First-principles data

Within PBEsol, a sheet of SnGeSSe (+4% biaxial strain in its plane) (remark: doubtful) is found to have an electron affinity of 3.89 eV.

Within MACE-MPA-0 (machine-learned potential), cubic AlMn$_{3}$Pt$_{4}$ (Im-3m, cubic) (remark: not the ground state) is found to have an E$_{form}$ of -0.55 eV/atom.

Within PET-OMat-S (machine-learned potential), hexagonal CuK$_{5}$Se$_{3}$ (P-62m, hexagonal) (+0.75% biaxial strain in the (0001) plane) is found to have a strain energy of 0.587 meV per atom and a mean in-plane normal stress in the tension-positive convention of 0.337 GPa.

Within r2SCAN+D3(BJ), CdO (Fm-3m) (remark: doubtful: the gap is so narrow that the bands may be crossed or inverted) is found to have a calculated lowest direct band-gap energy E$_{dir}$ of 1.542 eV. Experiment gives it a smallest direct gap of 2.28 eV.

monoclinic TiSiC$_{2}$ (Cm, monoclinic) (at 6 GPa) was studied in LDA, where its calculated electronic band gap equals 0.88 eV.

Within MACE-MPA-0 (machine-learned potential), cubic Co$_{2}$Zr (Fd-3m, cubic) is found to have an E$_{form}$ of -0.31 eV/atom. In the lab, it shows a formation enthalpy of -107 kJ/mol (298 K, direct synthesis calorimetry).

Within HSE06@PBE, thenardite (Na$_{2}$SO$_{4}$) (Fddd, orthorhombic) (+3% biaxial strain in the (001) plane) is found to have a calculated electronic band gap of 6.91 eV.

trigonal ZnHg$_{3}$Cd$_{2}$Te$_{6}$ (P3m1, trigonal) (P3m1 order with 30% unlike pairs) was studied in r2SCAN, where its total energy with respect to the P3m1 configuration with 20% unlike-atom pairs equals 0.458 meV per atom.

Within PBEsol, tetragonal ZrO$_{2}$ (-0.75% uniaxial strain along [110]) is found to have a min. optical phonon freq. at Γ (imag. as negative) of 121.5 cm⁻¹, a mean high-frequency relative permittivity of 5.591 and a directionally averaged long-wavelength refractive index of 2.365. As measured, ZrO2 (tetragonal, P42/nmc) has a refractive index of 2.05 (film, visible region, approximate). As measured, unstrained ZrO2 (tetragonal, P42/nmc) has an electronic permittivity of 4.9 (orientation average).

Within PBE, Pb4S3Se (R-3m) (-2.4% uniaxial strain along [0001]) is found to have a volume of 27.6 Å³/atom.

cubic NbAlPbLaO$_{6}$ (F-43m, cubic) (-4.5% biaxial strain in the (001) plane) was studied in PET-MAD-S 1.6 (machine-learned potential), where its strain energy equals 57.63 meV per atom and its mean in-plane normal stress in the tension-positive convention equals -18.52 GPa.

monoclinic AgH$_{4}$YO$_{4}$ (P2/m, monoclinic) was studied in PBE+D3(BJ), where its electron effective mass m* equals 0.43 m0.

Within PBE, MnFeNi6 (P4/mmm) (+2% biaxial strain in the (001) plane, other dimensions held) is found to have a mean density of states in a window of roughly ±0.2 eV centred on E$_{F}$ of 0.724 states/eV per atom, a spin polarisation in the vicinity of the Fermi level of -46.29 %, a maximum atom-resolved spin moment of 3.440 Bohr magnetons, a strain energy of 10.57 meV per atom and a mean in-plane normal stress in the tension-positive convention of 7.215 GPa.

monoclinic TaZrHf$_{2}$Se$_{8}$ (P2/m, monoclinic) (+0.5% uniaxial strain along [010]) was studied in PBE+D3(BJ), where its volume equals 23.3 Å³/atom.

Sr2TiSnO6 (Fm-3m) was studied in PBE, where its calculated lowest direct band-gap energy E$_{dir}$ equals 3.091 eV.

WMo (Cmmm) was studied in PET-OMAD-S (machine-learned potential) (remark: without LO-TO splitting), where its maximum zone-center phonon frequency (no LO-TO splitting) equals 239 cm⁻¹.

cubic PbCo$_{6}$Eu$_{12}$ (Im-3, cubic) was studied in PBE+U, where its maximum atom-resolved spin moment equals 6.840 Bohr magnetons.

Within PBEsol+D3(BJ), tetragonal Zn$_{5}$S$_{3}$Te$_{2}$ (I-4m2, tetragonal) is found to have an elastic stiffness coefficient c$_{33}$ of 81.24 GPa, an elastic stiffness coefficient c$_{44}$ of 28.55 GPa, a polycrystalline Poisson's ratio ν (Hill average) of 0.335, a polycrystalline longitudinal elastic wave velocity v$_{l}$ of 4.447 km/s, a transverse sound velocity v$_{t}$ of the polycrystalline aggregate of 2.213 km/s and a Debye temperature from elastic constants of 262.2 K.

cubic Al$_{4}$Sb$_{3}$As (P-43m, cubic) was studied in HSE06, where its calculated lowest direct band-gap energy E$_{dir}$ equals 1.555 eV.

Within GW (G0W0@PBE), fluorite CdF$_{2}$ (Fm-3m, cubic) (+2% biaxial strain in the (111) plane, other dimensions held) is found to have a calculated electronic band gap of 5.10 eV. Measurements on unstrained CdF2 (Fm-3m) find a band gap of 8.0 eV (approximate).

monoclinic Pt$_{4}$GeSi$_{3}$ (Pm, monoclinic) (+1% biaxial strain in the (010) plane) was studied in PBEsol, where its mean density of states in a window of roughly ±0.2 eV centred on E$_{F}$ equals 0.239 states/eV per atom, its strain energy equals 1.889 meV per atom and its mean in-plane normal stress in the tension-positive convention equals 2.030 GPa.

Within r2SCAN, rhombohedral SrB$_{2}$MnO$_{6}$ (R-3, rhombohedral) is found to have a maximum atom-resolved spin moment of 2.940 Bohr magnetons.

Within MACE-MPA-0 (machine-learned potential), rhombohedral MnCd$_{4}$Se$_{5}$ (R3m, rhombohedral) is found to have a min. optical phonon freq. at Γ (imag. as negative) of 22.58 cm⁻¹.

Within LDA, tetragonal YC2 (I4/mmm) (+3% biaxial strain in the (100) plane) is found to have a mean density of states in a window of roughly ±0.2 eV centred on E$_{F}$ of 0.278 states/eV per atom and an average band velocity magnitude at E$_{F}$ of 8.792 10⁵ m/s.